We ran r2SCAN+U on AgCuF4 (C2/c) and found that its calculated band gap Eg is 0.74 eV.

When AgZn2F6 (P42/mnm) is calculated with r2SCAN, the net spin moment is 0.00 Bohr magnetons per atom.

When orthorhombic Cu4Ge2Sc2Si2Y (Immm, No. 71) is calculated with r2SCAN, the absolute value of the nuclear quadrupole coupling constant of germanium is 28.0 MHz, the highest NQR transition frequency for Ge is 4.35 MHz, the principal component of the electric field gradient at the silicon site is 2.70 ×10²¹ V/m² and the asymmetry parameter η of the Si EFG tensor is 0.72.

We ran r2SCAN on orthorhombic ordered YAs0.25P0.75 (Cmmm, No. 65) and found that its yttrium 4d density of states at the Fermi energy per eV per yttrium atom is 0.071, its arsenic 4s density of states at the Fermi energy per eV per arsenic atom is 0.00, its arsenic 4p density of states at the Fermi energy per eV per arsenic atom is 0.082 and its phosphorus 3p density of states at the Fermi energy per eV per phosphorus atom is 0.070.

When trigonal CHf3InN (P-3m1, No. 164) is calculated with r2SCAN, the real permittivity ε′ at 633 nm is 1.6 and the imaginary relative permittivity (2nk) at 633 nm is 20.

We ran r2SCAN on hexagonal titanium manganese germanide (Ti6MnGe2) (P-62m, No. 189) and found that its bare conduction-electron plasma energy Ep is 2.87 eV, its lowest unscreened intraband plasma energy over electric-field directions is 1.90 eV, its energy of the lowest plasmon mode is 17.74 eV, its Q_LSP (−ε′/ε″) at 633 nm is 0.01, its total solar absorptance of an opaque surface is 43 % and its daylight transmission at 10 nm thickness is 25 %.

When PbN2Cl2 (C2/m) is calculated with r2SCAN+rVV10, the volume is 28.1 Å3/atom.

We ran r2SCAN on monoclinic strontium lead platinum oxide (SrPb2PtO6) (P21/c, No. 14) and found that its density of states at the Fermi energy is 0.20 per eV per atom.

We ran r2SCAN+rVV10 on monoclinic thallium cerium scandium selenide (Tl2CeScSe4) (P2/m, No. 10) and found that its electron effective mass is 1.30 m0.

We ran r2SCAN+rVV10 on orthorhombic C2H8NO3P (P212121, No. 19) and found that its electron effective mass is 1.10 m0.

We ran r2SCAN on tetragonal scandium iron silver carbide (Sc2FeAgC) (P4/mmm, No. 123) and found that its wavelength of the reflectance dip is 420 nm and its reflectivity at the dip is 37 %.

When tetragonal rubidium thallium bromide (Rb4TlBr6) (P4/mnc, No. 128) is calculated with r2SCAN+rVV10, the absorptive part of the interband relative permittivity at 0.5 eV is 0.00, the absorptive part of the interband relative permittivity at 0.75 eV is 0.00, the absorptive part of the interband relative permittivity at 1 eV is 0.00, the absorptive part of the interband relative permittivity at 1.25 eV is 0.00, the absorptive part of the interband relative permittivity at 1.5 eV is 0.49 and the absorptive part of the interband relative permittivity at 2 eV is 0.98.

We ran r2SCAN on orthorhombic lanthanum hafnium oxide (La2HfO5) (Cmcm, No. 63) and found that its ratio of bulk to shear moduli (K/G) is 5.34, its longitudinal sound velocity is 5.05 km s⁻¹, its speed of sound (transverse waves) is 1.95 km s⁻¹, its average elastic wave velocity vm is 2.21 km s⁻¹, its θ_Debye is 254 K and its theoretical minimum κL is 0.74 W/mK.

When monoclinic C6H8Cl3NO (P21/c, No. 14) is calculated with r2SCAN+rVV10, the N 2p orbital occupancy per atom is 3.9, the occupied N 2p band centre relative to the VBM is -7.77 eV, the Cl 3p orbital occupancy per atom is 5.2 and the occupied Cl 3p band centre relative to the VBM is -2.43 eV.

We ran r2SCAN on orthorhombic intermetallic Y3Pt (Pnma, No. 62) and found that its net spin moment is 0.14 Bohr magnetons per atom.

When monoclinic rubidium lithium plutonium selenide (Rb2Li2PuSe4) (C2/m, No. 12) is calculated with r2SCAN+rVV10, the dNN(Li–Se) is 2.52 angstrom, the dNN(Pu–Se) is 2.83 angstrom and the dNN(Rb–Se) is 3.48 angstrom.

We ran r2SCAN on tetragonal indium chromium fluoride (In2CrF4) (I4/mmm, No. 139) and found that its ⟨μ_spin(Cr)⟩ including induced moments is 3.84 μ_B.

Experiment gives Nb5GaSn2 (I4/mcm) a band gap of 0 eV (a metal, no gap). We ran r2SCAN on tetragonal intermetallic Nb5GaSn2 (I4/mcm, No. 140) and found that its bandgap calculated with spin–orbit coupling (SOC) is 0.00 eV.

We ran r2SCAN on cubic zirconium ruthenium phosphide (Zr4Ru7P6) (Im-3m, No. 229) and found that its wavelength of the reflectance dip is 580 nm and its reflectivity at the dip is 47 %.

When orthorhombic yttrium copper sulfide (YCuS2) (P212121, No. 19) is calculated with r2SCAN shifted to the HSE06 gap, the refractive index along the a axis at 589 nm is 2.80, the refractive index at 589 nm for light polarized along b is 3.02 and the c-axis refractive index at 589 nm is 2.98.

When tetragonal Li2NpO2PrSe2 (P4mm, No. 99) is calculated with r2SCAN, the electron effective mass is 0.49 m0.

We ran r2SCAN on Sr2Ag5In4 (Fmmm) and found that its real permittivity ε′ at 633 nm is -8.4 and its imaginary relative permittivity (2nk) at 633 nm is 17.

When triclinic CrGe2S14Y6 (P1, No. 1) is calculated with r2SCAN, the energy above hull (E_hull) is 16 meV atom⁻¹, the cohesive energy is 5.12 eV per atom and the theoretical density is 4.03 g/cm^3.

We ran r2SCAN on monoclinic sodium lithium technetium oxide (Na3Li2TcO6) (C2/m, No. 12) and found that its splitting of the top two valence bands is 0.09 eV.